Calculated properties

PBE+D3 predicts that scheelite-type NaIO4 has a static dielectric constant of 8.7. As measured, it has a static permittivity of 6.3 (scheelite structure, polycrystal, 298 K).
r2SCANh predicts that InI (space group Cmcm) has a static dielectric constant of 49.5. As measured, it has a static permittivity of 26 (orthorhombic, 298 K).
HSE06+D3 gives chalcopyrite CdSnP2 a static dielectric constant of 11.8. Experimentally, CdSnP2 (I-42d) has a static permittivity of 11.8 (chalcopyrite, 300 K, unpolarized, infrared).
RPBE predicts that scheelite-type CaMoO4 has a static dielectric constant of 14.2. Measurements on CaMoO4 (I41/a) find a static permittivity of 10.79 (scheelite, tetragonal, ceramic, microwave dielectric measurement).
BLYP predicts that wolframite-type MgWO4 (space group P2/c) has a static dielectric constant of 15.3. As measured, it has a static permittivity of 18 (298 K, eps22 component, 5-500 kHz).
revPBE+D3 gives Ba2ZnSi2O7 (space group C2/c) a static dielectric constant of 9.8. As measured, Ba2ZnSi2O7 (C2/c) has a static permittivity of 7 (polycrystal, microwave measurement).
PBE+D3 predicts that CaGa2O4 (space group Pna21) has a static dielectric constant of 12.6. As measured, CaGa2O4 (phase not stated) has a static permittivity of 10.6 (ceramic, at microwave frequency, sintered at 1275 C).
HSE06 predicts that fluorite CaF2 has a static dielectric constant of 7.7. Experimentally, it has a static permittivity of 6.61 (fluorite, at radio frequency).
PBE+D3 gives cubic Sc2O3 (space group Ia-3) a static dielectric constant of 16.9. In experiments on it, the static permittivity is 14 (bixbyite).
r2SCANh predicts that sanbornite (BaSi2O5) has a static dielectric constant of 7.5. As measured, it has a static permittivity of 6.7 (polycrystal, 92% dense, Hakki-Coleman resonator).
PBE+U predicts that double perovskite Ba2MgWO6 (space group Fm-3m) has a static dielectric constant of 24.9. Experimentally, it has a static permittivity of 19 (complex perovskite, at microwave frequency).
PBEsol gives BaZnP2O7 (space group P-1) a static dielectric constant of 9.4.